Simulation summary

According to PET-OMat-S (machine-learned potential), γ-Nb4N3 [I4/mmm] (-0.75% uniaxial strain along [110]) has a volume of 12.2 Å³/atom.
At the PBEsol level, Mg₂HgBeTe₄ [P3m1] shows a volume of 30.8 Å³/atom.
At the PBEsol level, YFeIn5 [P4/mmm] shows a volume of 21.8 Å³/atom.
At the HISS level, φ-AgIn₂ [I4/mcm] (-0.75% [001] uniaxial strain) shows a volume of 22.4 Å³/atom. Measurements on unstrained AgIn2 (I4/mcm) find a volume of 22.17 Å³/atom (diffraction).
According to LDA, BeCd2Te3 [Cmc21] has a volume of 28.3 Å³/atom.
According to r2SCAN, Y₅Cu₄Al [P4/mmm] has a volume of 21.3 Å³/atom.
At the r2SCAN level, Ta₅Nb₄ [Fmmm] (-2.25% [010] uniaxial strain) shows a volume of 17.9 Å³/atom.
At the GFN1-xTB (tight binding) level, Ga₄NP₂As [P3m1] (P3m1 chemical order, 40% hetero-pairs) shows a volume of 20.6 Å³/atom.
At the HSE06 level, CaRuC [P4/nmm] (under 1.5 GPa pressure) shows a volume of 18.6 Å³/atom.
According to PBEsol, TaV₂W₂Si₁₀ [I4/mmm] has a volume of 13.2 Å³/atom.
According to PBEsol, ZnTe [P63/mmc] (started as P63/mmc) has a volume of 27.9 Å³/atom. In experiments on ZnTe (F-43m), the volume is 28.22 Å³/atom (diffraction).
According to PET-OMat-S (machine-learned potential), MgZrCu [P4/nmm] has a volume of 18.9 Å³/atom.
At the PET-MAD-S 1.6+D3(BJ) (machine-learned potential) level, BClBrI [P2₁/m] (+0.5% biaxial strain parallel to (010)) shows a volume of 32.0 Å³/atom.
At the PBEsol level, YSc₂In₂N₅ [R3m] (+1.5% [0001] uniaxial strain) shows a volume of 12.5 Å³/atom.
At the r2SCAN+D3(BJ) level, ZnAs₂F₁₂ [P1̄] (under 4.5 GPa pressure) shows a volume of 10.7 Å³/atom.
At the GAM level, MoNi₃ [Pm3̄n] shows a volume of 12.1 Å³/atom. When MoNi3 (Pmmn) is measured, the volume is 11.90 Å³/atom (diffraction).
According to PET-OMat-S (machine-learned potential), Hf4Ru8SnGe3 [Pm-3m] has a volume of 15.6 Å³/atom.
According to r2SCAN, chromium monosilicide [P2₁/c] (-1% [100] uniaxial strain) has a volume of 11.7 Å³/atom. Measurements on unstrained CrSi (P213) find a volume of 12.33 Å³/atom (diffraction).
At the rev-vdW-DF2 level, LaNiAl [P6̄m2] shows a volume of 21.7 Å³/atom.
According to r2SCAN, Ag₃InP₂O₈ [C2/m] (+1.5% biaxial strain parallel to (001)) has a volume of 12.7 Å³/atom.
At the MACE-MPA-0 (machine-learned potential) level, CdCuAs [I4₁md] shows a volume of 19.6 Å³/atom.
According to HSE06, In₃Al₂As₂Sb₃ [Cm] (+2% biaxial strain parallel to (001)) has a volume of 30.5 Å³/atom.
At the MACE-MPA-0 (machine-learned potential) level, NbCo3 [I4/mmm] (at 3 GPa) shows a volume of 12.2 Å³/atom.
According to r2SCAN+D3(BJ), C8H26Al2N4 [P-1] (at 1.5 GPa) has a volume of 7.4 Å³/atom.
According to PET-MAD-S 1.6+D3(BJ) (machine-learned potential), Sc₂Si₄O₁₁ [P1̄] has a volume of 14.3 Å³/atom.
According to SG4, K₂BaSiSe₄ [I4̄2m] has a volume of 32.9 Å³/atom.
At the rVV10 level, C₁₄H₈S₆ [P2₁/c] (remark: doubtful: the cell isn't fully relaxed) shows a volume of 12.8 Å³/atom. In experiments on it, the volume is 13.42 Å³/atom (298 K, diffraction).
According to LDA, WC-type niobium nitride has a volume of 10.5 Å³/atom. In experiments on NbN (P-6m2), the volume is 10.44 Å³/atom (diffraction).
According to PBEsol, Sr₂TeSeV₄O₁₆ [C2/m] (under 1.5 GPa pressure) has a volume of 14.6 Å³/atom.
At the vdW-DF3-opt1 level, Zr₂PtS₆ [P3̄1m] shows a volume of 21.4 Å³/atom.
According to LDA, tetragonal SrCuO₂ (-3.6% biaxial strain parallel to (100)) has a volume of 12.0 Å³/atom.
At the HSE06+D3(BJ) level, S₂As₂O₉ [P2₁/c] (under 0.5 GPa pressure) shows a volume of 13.4 Å³/atom. When S2As2O9 (P21/c) at ambient pressure is measured, the volume is 14.13 Å³/atom (diffraction).